Simulation summary

We ran rigid-ion Morse (force field) on B1 MgO (6 GPa) and found that its V/N is 9.2 Å³/atom. Experimentally, MgO (Fm-3m) at ambient pressure has a volume of 9.34 Å³/atom (296 K, diffraction). When La2MnCoO6 in R-3 is calculated with DFT (PBE), the V/N is 11.8 Å³/atom. We ran r2SCAN meta-GGA on KScHf2O6 in Amm2 (15 GPa) and found that its V/N is 12.5 Å³/atom. We ran PBE+U on Zn2VAsO7 in Cm and found that its V/N is 12.5 Å³/atom. When As3SbSeTe5 in Cm is calculated with DFT (PBE), the V/N is 30.6 Å³/atom. We ran PET-OMat-S (machine-learned potential) on PdPt3Si4 in Pm and found that its V/N is 15.3 Å³/atom. We ran DFT (PBEsol) on Co5N8 in F-43m and found that its V/N is 9.5 Å³/atom. When Sc2YN3 in P-3m1 is calculated with DFT-LDA, the V/N is 11.9 Å³/atom.